Computed values

## Pd$_3$Ag intermetallic [Cmmm, orthorhombic]
N12 results
volume: 15 Å^3/atom

## Ca$_3$Al$_4$Cd$_2$ intermetallic [P$\bar{6}$2m, hexagonal]
r2SCAN+rVV10 results
calculated energy gap: 0.0 eV

## MgZnY$_4$O$_8$ (magnesium zinc yttrium oxide) [F$\bar{4}$3m, cubic]
GGA-PBEsol results
ε(0): 15

## InAl$_7$As$_5$Sb$_3$ [R3m, rhombohedral]
HSE results
calculated energy gap: 1.2 eV

## AuCu$_2$SiS$_4$ [I$\bar{4}$2m, tetragonal]
GGA-PBEsol results
volume: 18 Å^3/atom

## LuScTiCo$_3$ intermetallic [C2/m, monoclinic]
vdW-DF results
remark: doubtful: it includes the strain energy of another functional's geometry
formation energy from the elements: -0.3 eV atom⁻¹

## PtPdSi$_4$ (platinum palladium silicide) [P4/mmm, tetragonal]
AM05 results
volume: 16 Å^3/atom

## AuAgCuZn intermetallic [F$\bar{4}$3m, cubic]
WC results
formation energy from the elements: -0.1 eV atom⁻¹

## FePdPt$_2$ intermetallic [P4/mmm, tetragonal]
LDA+SOC results
DOS within ~0.2 eV of E$_F$: 1.210 states/eV per atom
largest atomic spin magnetic moment: 3.065 μ_B
maximum on-site orbital magnetic moment (absolute value): 0.089 μ_B

## MgHg$_3$S$_4$ (magnesium mercury sulfide) [P3m1, trigonal]
HSE results
remark: without LO-TO splitting
ω$_{max}$(Γ): 350 cm⁻¹

## MgGa$_2$SiN$_4$ [I$\bar{4}$2m, tetragonal], at 6 GPa
GGA-PBEsol results
volume: 11 Å^3/atom

## CaYIr$_4$ intermetallic [F$\bar{4}$3m, cubic]
GGA-PBEsol results
compression modulus: 202 GPa

## LaTi$_2$AlC (lanthanum titanium aluminum carbide) [P4/mmm, tetragonal]
LDA results
remark: doubtful: it includes the strain energy of another functional's geometry
formation energy from the elements: -0.1 eV atom⁻¹

## In$_3$AlAs$_4$ (indium aluminum arsenide) [P3m1, trigonal]
HSE results
calculated smallest direct gap: 0.812 eV

## Hg$_3$Al$_3$Sb$_3$SO$_2$ [Cm, monoclinic]
GGA-PBEsol results
remark: without LO-TO splitting
ω$_{max}$(Γ): 780 cm⁻¹

## SbTe$_2$Se$_3$ [Pm, monoclinic]
r2SCAN-L results
calculated energy gap: 0.0 eV

## ZrNi$_5$As (zirconium nickel arsenide) [P4/mmm, tetragonal]
PET-OMat-S (machine-learned potential) results
volume: 13 Å^3/atom

## Ag$_3$Cu intermetallic [I4/mmm, tetragonal]
EAM (force field) results
compression modulus: 118 GPa

## B2 PtAl
r²SCAN results
volumetric mass density: 12.79 g/cm^3
mean nearest-neighbour distance: 2.656 Å
length of lattice vector a: 3.066 Å
mean bond length between the Pt site and its 8 nearest neighbours: 2.656 Å
experiment: PtAl (P213): density 12.8 g/cm³ (X-ray)

## Ca$_3$YLu$_2$Co$_6$ intermetallic [Cmmm, orthorhombic]
vdW-DF-cx results
remark: doubtful: it includes the strain energy of another functional's geometry
formation energy from the elements: 0.2 eV atom⁻¹

## Rh2Co3Ni [C2/m]
HSE12s results
magnetic moment: 1.7 μ_B/atom

## In$_4$PAs$_2$Sb [R3m, rhombohedral]
LDA results
volume: 28 Å^3/atom

## Pt3Ni3Ge2Si [P-62m]
MACE-MPA-0 (machine-learned potential) results
elastic stiffness constant C$_{44}$: 53.03 GPa
Poisson's ratio ν$_H$ in the Hill approximation: 0.389
isotropic aggregate V$_P$: 4.276 km/s
polycrystalline transverse sound velocity: 1.820 km/s
elastic Debye temperature θ$_D$: 256.9 K

## ZnHfS$_3$ (zinc hafnium sulfide) [R$\bar{3}$c, rhombohedral]
GGA-PBEsol results
compression modulus: 95 GPa

## TiCoSb [P4/nmm]
HSE results
lowest zone-center optical phonon frequency (negative if imaginary): 90.90 cm⁻¹

## Al$_2$BAs$_3$ [I$\bar{4}$m2, tetragonal], at 8 GPa
PET-OMAD-S (machine-learned potential) results
volume: 18 Å^3/atom

## KAgPbF$_6$ (potassium silver lead fluoride) [P312, trigonal]
BEEF-vdW results
formation energy from the elements: -2.1 eV atom⁻¹

## MoIr3 [P63/mmc]
HSE results
DOS within ~0.2 eV of E$_F$: 0.421 states/eV per atom

## BeZnS$_2$ (beryllium zinc sulfide) [P$\bar{4}$m2, tetragonal], at 1.5 GPa
GW (G₀W₀@PBE) results
calculated energy gap: 4.2 eV

## CdHg4Se5 [Imm2]
BLYP results
remark: doubtful: it includes the strain energy of another functional's geometry
formation energy from the elements: -0.3 eV atom⁻¹

## L10 FePt [P4/mmm], +1% uniaxial strain along [100]
r2SCAN+rVV10 results
volume: 14 Å^3/atom
experiment: unstrained FePt (P4/mmm): volume 13.70 Å³/atom (diffraction)

## RbFeO$_6$Cl [P312, trigonal]
PBE0 results
remark: without LO-TO splitting
ω$_{max}$(Γ): 851 cm⁻¹